According to r²SCAN, C2GeNb4 in Cmcm, no. 63 has a ratio of the second-largest to the largest principal plasma energy of 0.89, a flat-surface solar absorptance of 41 %, a luminous transmittance in daylight (10 nm film) of 20 %, a LSPR quality factor −ε′/ε″ (λ = 633 nm) of 0.03, a spectral reflectance at 633 nm of 58 % and a polarization contrast in reflectance at 633 nm of 8 points. At the r²SCAN+rVV10 level, LiY3Te4 in I4/mmm shows a polarization contrast in reflectance at 633 nm of 0 points, an average interband ε_2 from 800 to 2500 nm of 5.2, a spectrally averaged (700–1350 nm) volume-normalised absorption of a small nanosphere in water of 22.4 μm² per μm³ and a spectrally averaged (400–700 nm) volume-normalised absorption of a small nanosphere in water of 7.3 μm² per μm³. According to r²SCANh, CaGa2O4 in Pna21, no. 33 has an ε_∞ of 3.16, a frequency of the lowest Γ-point optical mode of 58 cm^-1 and a highest zone-centre phonon wavenumber with the longitudinal-optical (LO) correction of 808 cm^-1. According to r²SCAN, AgSn2Te3 in P-3m1, no. 164 has a V/N of 29.2 Å3/atom. At the r²SCAN level, the (010) surface of Co3Pd8 in C2/m shows a workfunction of 4.87 eV. According to Boltzmann equation in r²SCAN+rVV10, with Al's mass set to 69.7, Al2GeTe in I-42d (temperature: 300, mass of: Al, mass: 69.7) has a relative coherence contribution to the lattice thermal conductivity at room temperature (BTE, r2SCAN, one element's mass changed) of 1.05 %, a 4-phonon to total scattering rate ratio τ_4ph⁻¹/τ_tot⁻¹ for heat-carrying modes with one element's mass rescaled (phonon BTE, r2SCAN, 300 K) of 10.2 %, a phonon mean free path at 50% cumulative lattice thermal conductivity at room temperature (BTE, r2SCAN, one element's mass changed) of 124.0 nm, a lattice thermal conductivity along the a axis at room temperature from the Boltzmann transport equation in r2SCAN with the atomic mass of one element changed of 14.04 W/m-K, a b-direction κ_ph at room temperature from the Peierls–Boltzmann equation at the r²SCAN level, with one element assigned a different atomic mass of 14.04 W/m-K and a lattice thermal conductivity along the c axis at room temperature (BTE, r2SCAN, one element's mass modified) of 13.43 W/m-K. At the DD-r²SCANH with spin-orbit coupling level, CdClHO in P63mc, no. 186 shows a computed E_g of 5.49 eV. At the r²SCAN level, GaLiS4Zn2 in I-42m, no. 121 shows a magnetization M of 0.00 μB per atom. At the r²SCAN with the coupling to phonons level, AlC3Er3 in Pmma, no. 51 shows a Sommerfeld constant γ from r2SCAN of 5.93 mJ/(mol K²). According to r²SCAN+rVV10, HgK4P2 in R-3m, no. 166 has a r2SCAN-BTE phonon thermal conductivity at room temperature, maximised over all directions of 1.48 W/m-K. At the r²SCAN+rVV10 level, AuPb2Sn in I-42m, no. 121 shows a shear modulus G of 15 GPa and a Young modulus of 42 GPa. Measurements on LaO3Sc (Pnma) find a volume of 13.31 Å³/atom (diffraction). At the r²SCAN+rVV10 level, perovskite LaO3Sc shows a V/N of 13.2 Å3/atom. According to r²SCAN+U, Na3Mn2SbO6 in C2/m has an incompressibility of 101 GPa. At the G0W0 from r²SCAN, with spin-orbit coupling where it matters, at 300 K level, Ga4GeSb2Te in I-4, no. 82 (start: r²SCAN, carriers: holes) shows a hole DOS effective mass (G0W0) of 0.27 m0. At the r²SCAN level, SbSc5Se4 in R-3m, no. 166 shows a density of 5.16 g/cm3, an E_compound − E_competing phases of 39 meV/atom, a crystal binding energy relative to isolated atoms of 4.94 eV atom⁻¹ and an electronic DOS g(E_F) of 0.54 per eV per atom. At the r²SCAN level, Cu2MnTe3 in Imm2, no. 44 shows a largest atomic magnetic moment of 4.09 Bohr magnetons, a volume magnetization μ_0M of 0.26 T, a magnitude of the spin polarization at the Fermi level of 43 % and an E(lowest non-FM order) − E(FM) of 38 meV per magnetic atom. According to r²SCAN's bands fitted to HSE06's (with spin-orbit coupling), Bi3Mo2SbO12 in P1 has an electronic band gap used (HSE06 hybrid functional, spin-orbit effects included) of 2.81 eV. According to r²SCAN, the (013) surface plane of C2HfZr2 in Fddd, no. 70 has a workfunction of 3.44 eV. According to HSE06 with spin-orbit coupling where it matters, at 300 K, AgCd2GaTe4 in I-42m, no. 121 has a HSE06 electron DOS mass of 0.10 m0. According to r²SCAN, KTbTe4 in P4/nbm, no. 125 has a shear modulus G of 18 GPa and a Young modulus of 45 GPa. According to r²SCAN, EuO4Y2 in Fd-3m, no. 227 has a magnetization M of 0.00 μB per atom. According to HSE06, scheelite-type BaWO4 in I41/a has a computed E_g of 6.34 eV. According to r²SCAN+rVV10, ScSrTe4Y in Pnma, no. 62 has a magnetization M of 0.00 μB per atom. At the r²SCAN level, Ge6Nb5Ti5 in Amm2, no. 38 shows a formation energy of -0.61 eV atom⁻¹. At the r²SCAN level, the (210) surface plane of Cr3Si-type HgTi3 shows a workfunction of 3.96 eV. At the r²SCAN, for the best-conducting or the mean polarisation level, La6FeSn2 in P-62m (wavelength: 633, thickness: 10) (remark: above a zero of ε1 at 0.44 eV that is too damped to count) shows a lowest plasmon energy for the electric field along the most conductive direction or averaged over directions of 11.99 eV. According to r²SCAN+rVV10, C4H7AsO2S2 in P212121, no. 19 has a magnetization M of 0.00 μB per atom. At the r²SCAN, with independent particles level, D022 Al3V shows an optical constant k of the film at 193 nm of 3.26, a thin-film refractive index (n) at λ = 193 nm of 1.09 and a film thickness required to reach an optical density of 3 at 193 nm of 33 nm. According to r²SCAN, Bi3Nb3O14Sr2 in P-1, no. 2 has a V/N of 15.6 Å3/atom. At the r²SCAN level, BaO3Zn2 in Pna21, no. 33 shows a shear modulus G of 32 GPa and a Young modulus of 85 GPa. At the r²SCAN level, Ga6Pt4Y in P-6m2, no. 187 shows a density of 11.52 g/cm3, an E_compound − E_competing phases of 14 meV/atom, a crystal binding energy relative to isolated atoms of 4.80 eV atom⁻¹ and an electronic DOS g(E_F) of 0.35 per eV per atom. As measured, Ca2O4Sn (Pbam) has a band gap of 5.05 eV. At the PBE0 level, Ca2O4Sn in Pbam, no. 55 shows a computed E_g of 5.27 eV.